DFT results

Task: estimate the r2SCAN+rVV10 result for Rb₃BAs₂ (C2/c, #15).
Answer: G 6 GPa and elastic modulus 16 GPa

Q: What does r2SCAN+rVV10 give for Ga₂BaTe₄ (I422, #97)?
A: The ΔE_f is -0.93 eV atom⁻¹.

Q: What does HSE give for SrGa6Al6O19 (P63mc)?
A: The computed E_g is 4.92 eV.

Q: What does r²SCAN give for Co₂Fe₇ (P-3m1, #164)?
A: The G is 99 GPa and the elastic modulus is 255 GPa.

Task: estimate the r²SCAN result for Al₄Zn₄Mg₄Ag₃LiO₁₆ (C2/m, #12).
Answer: ΔE_f -2.24 eV atom⁻¹

Q: What does an optimally tuned hybrid with spin-orbit coupling give for RbIO3 (R3m)?
A: The computed E_g is 4.76 eV.
In the lab, RbIO3 (R3m) shows an optical gap of 4.0 eV (at an unstated temperature).

Task: estimate the r2SCAN+rVV10 result for Sr₃Po₂Br₂ (R-3m, #166).
Answer: net magnetic moment μ 0.00 μB/atom

Q: What does r²SCAN give for Sm₂Pr₃Ge₃(10-11) (P6₃/mcm, #193)?
A: The workfunction is 2.95 eV.

Q: What does the study of doping limits (r2SCAN, against HSE06's band edges) give for La₂TeS₂ (Pnma, #62)?
A: The VBM-referenced Fermi energy at the hole-doping limit is -0.28 eV and the n-type Fermi-level limit below E_C is -1.28 eV.

Q: What does r²SCAN give for AlScN₂ (R-3m, #166)?
A: The incompressibility is 238 GPa.

Task: estimate the r2SCAN+rVV10 result for Au₄Ag₂Pt₃ (Cm, #8).
Answer: net magnetic moment μ 0.00 μB/atom

Task: estimate the HSE result for Ga₄Ca₃O₉ (Cmm2, #35).
Answer: net magnetic moment μ 0.00 μB/atom

Q: What does r2SCANh give for tetragonal Cu₂S?
A: The volume per atom is 14.7 Å³ per atom.
When it is measured, the volume is 15.02 Å³/atom (diffraction).

Task: estimate the r²SCAN result for ζ-V2O5 (C2/m).
Answer: computed E_g 1.78 eV
Experiment gives V2O5 (orthorhombic layered (Pmmn)) an optical gap of 2.38 eV (optical reflectance).

Q: What does r2SCAN+rVV10 give for InTeI (Pmn21)?
A: The volume per atom is 39.1 Å³ per atom.
In experiments on InTeI (P21/c), the volume is 38.96 Å³/atom (diffraction).

Q: What does HSE06+D3 give for BaGeN₂ (I-42d, #122)?
A: The volume per atom is 15.1 Å³ per atom.

Task: estimate the r2SCAN+rVV10 result for W₃Te₂Se₄ (Cmcm, #63).
Answer: ΔE_f -0.43 eV atom⁻¹

Task: estimate the r2SCAN+rVV10 result for Al₃GaAs₄ (P-43m, #215).
Answer: volume per atom 22.7 Å³ per atom

Q: What does r²SCAN give for the (20-21) surface of Ca3SnO (P63/mmc) (remark: perhaps lowered by a distortion)?
A: The surface formation energy is 0.92 J m⁻².

Q: What does HSE give for CuSrBaSF₃ (P4/nmm, #129)?
A: The computed minimum direct band gap is 2.96 eV and the computed SOC-corrected band gap is 2.96 eV.

Q: What does GGA-PBEsol give for AlRuReSi₂ (I4mm, #107)?
A: The incompressibility is 232 GPa.

Q: What does HSE give for ThCaN₂ (R-3m, #166)?
A: The computed E_g is 2.24 eV.

Q: What does the study of doping limits (r2SCAN, against HSE06's band edges) give for calcite-type CdCO₃?
A: The VBM-referenced Fermi energy at the hole-doping limit is 0.38 eV and the n-type Fermi-level limit below E_C is 0.51 eV.

Task: estimate the r2SCAN+U result for Mo₃O₈ (P2₁/m, #11).
Answer: ΔE_f -1.92 eV atom⁻¹